Computed values

Task: estimate the PBE result for a (110)-oriented surface of indium nitride (InN) (F-43m) (7.1 Å film).
Answer: specific surface energy 1.25 J m-2

Q: What does GLLB-SC give for BiAsSb2S6 (Cm) (remark: doubtful)?
A: The electron band mass is 0.42 m₀.

Q: What does PET-MAD-S 1.6 (machine-learned potential) give for the (001) surface of Pt2GeSi (P21) (16.3 Å film) (remark: doubtful)?
A: The specific surface energy is 0.86 J m-2.

Q: What does PBE give for W2MoGeSi5 (P1)?
A: The N(E) within ~0.4 eV of EF is 0.146 states/eV per atom.

Q: What does PBE give for a (001)-oriented ordered Hf0.2Ti0.8N surface (Immm) (22.7 Å film)?
A: The theoretical Eg is 0.00 eV.

Q: What does PBEsol give for ordered Mg0.5Zn0.5Se (R3m)?
A: The VRH shear modulus G is 19.94 GPa, the VRH-averaged elastic modulus E is 53.41 GPa, the elastic constant C11 is 87.79 GPa and the elastic constant C12 is 40.85 GPa.

Task: estimate the r2SCAN result for a (11-20)-oriented AlGaO3 surface (R3c) (9.7 Å film) (remark: doubtful: it includes the strain energy of another functional's geometry).
Answer: specific surface energy 1.96 J m-2

Q: What does PBE give for a (110)-oriented HfPtSi surface (F-43m) (4.3 Å film)?
A: The specific surface energy is 1.93 J m-2.

Q: What does PBE give for ordered Zr0.5Ti0.5O2 (C2/m)?
A: The theoretical Eg is 2.68 eV.
In the lab, Zr0.5Ti0.5O2 (alloy, Pbcn) shows a band gap of 3.65 eV (diffuse reflectance at room temperature).

Q: What does PBEsol give for neutral V_{O} (2-fold site) in HfGeSi2O8 (C2) (24-atom cell)?
A: The largest atomic shift in the host crystal is 0.325 Å.

Task: estimate the PBEsol result for a (100)-oriented HfPtSi2 surface (Pmn2_1) (6.2 Å film).
Answer: E_vac − EF 4.45 eV

Task: estimate the MACE-MPA-0 (machine-learned potential) result for ZrMo2N3 (Cmc2_1).
Answer: VRH shear modulus G 120.4 GPa, VRH-averaged elastic modulus E 316.3 GPa, νH 0.314, polycrystalline longitudinal sound velocity 7.366 km/s, transverse wave speed cT in a polycrystalline solid 3.837 km/s and Debye temperature ΘD from the average sound velocity 574.6 K

Task: estimate the PET-MAD-S 1.6 (machine-learned potential) result for a (110)-oriented surface of magnesium tungstate (MgWO4) (I4_1/amd) (4.8 Å film).
Answer: specific surface energy 0.64 J m-2

Task: estimate the RPBE result for a (010)-oriented ζ-Fe2N-type ditungsten carbide surface (9.1 Å film).
Answer: N(E) within ~0.2 eV of EF 0.539 states/eV per atom

Task: estimate the r2SCAN result for Sb_{Sn} (next to 2 S and 4 Se) in a sheet of Sn2GeSSe5 (1 in 6) (remark: doubtful).
Answer: net spin magnetisation per cell 1 Bohr magnetons

Task: estimate the PBE result for CoCuAl3 (P3m1).
Answer: N(E) within ~0.4 eV of EF 0.315 states/eV per atom

Task: estimate the PBEsol result for a (10-10)-oriented Ba2SrPt3Sb3 surface (R32) (4.5 Å film).
Answer: E_vac − EF 3.16 eV

Q: What does optB88-vdW give for neutral W_{i} in NbWS4 (P-6m2) (24-atom cell) (remark: doubtful)?
A: The N(E) within ~0.4 eV of EF is 0.355 states/eV per atom.

Q: What does PBE give for a (110)-oriented B2 nickel monoaluminide surface (Pm-3m) (10.1 Å film) (remark: doubtful: it includes the strain energy of another functional's geometry)?
A: The specific surface energy is 1.55 J m-2.

Q: What does PBE give for β-Si3N4 (P63/m)?
A: The cell volume per atom is 10.6 Å³ per atom.
In experiments on Si3N4 (P63/m), the volume is 10.39 Å³/atom (200 K, diffraction).

Q: What does PBE give for neutral V_{Mg} (next to 1 Se and 3 Te) in Mg3SSeTe (P3m1) (54-atom cell) (remark: doubtful)?
A: The net spin magnetisation per cell is 0.496 Bohr magnetons and the max. atomic spin moment ms is 0.074 Bohr magnetons.

Q: What does RPBE+D3 give for NaCl-type lithium bromide?
A: The static k value is 20.0.
As measured, it has a static permittivity of 13.23 (293 K).

Q: What does HSE06@PBE give for a neutral Te vacancy (site 5 of 9) in a sheet of Bi5SbTe9 (30-atom cell)?
A: The valence band maximum below the vacuum level is 5.19 eV.

Task: estimate the PBEsol result for the (11-20) surface of CoCu (P-6m2) (8.6 Å film) (remark: doubtful).
Answer: spin polarization around the Fermi energy -60.70 %

Q: What does r2SCAN give for Bi_{Si} (site 2 of 3) in Si6GeC5 (P31m) (5.56% Bi)?
A: The lattice parameter a is 5.620 Å, the c-axis length is 5.367 Å, the mean dopant–neighbour distance over the 4 closest atoms is 2.313 Å and the change in cell volume per atom is 4.057 %.

Q: What does PBE give for a (010)-oriented In2GaAlP4 surface (Cm) (10.0 Å film) (remark: doubtful: it includes the strain energy of another functional's geometry)?
A: The specific surface energy is 0.59 J m-2.

Task: estimate the WC result for neutral V_{Si} (site 2 of 3) in PbSiC2 (P3m1) (36-atom cell, from the pure elements) (remark: doubtful: it includes the strain energy of another functional's geometry).
Answer: formation energy 6.29 eV

Q: What does PBE+D3(BJ) give for a sheet of In2GaS4 (P3m1) (1 layer)?
A: The avg. NN distance rNN is 2.461 Å, the vertical height h between the lowest and highest atoms is 9.646 Å and the lattice parameter a is 3.923 Å.

Q: What does PBEsol give for a (0001)-oriented hexagonal lanthanum chloride surface (8.6 Å film)?
A: The specific surface energy is 0.37 J m-2.

Q: What does PBEsol give for In_{Zn} in TiPdZn2 (P4/mmm) (6.25% In)?
A: The N(E) within ~0.4 eV of EF is 0.750 states/eV per atom.

Task: estimate the PBE result for a (110)-oriented surface of niobium monoxide (NbO) (Pm-3m) (4.0 Å film).
Answer: N(E) within ~0.2 eV of EF 0.831 states/eV per atom

Q: What does PBEsol give for AlGa2F9 (P-3m1) (remark: doubtful: the cell and its end members may not have kept one structure)?
A: The enthalpy of mixing ΔH_mix from the Pm-3m end members AlF3 and GaF3 is 4.177 meV per atom.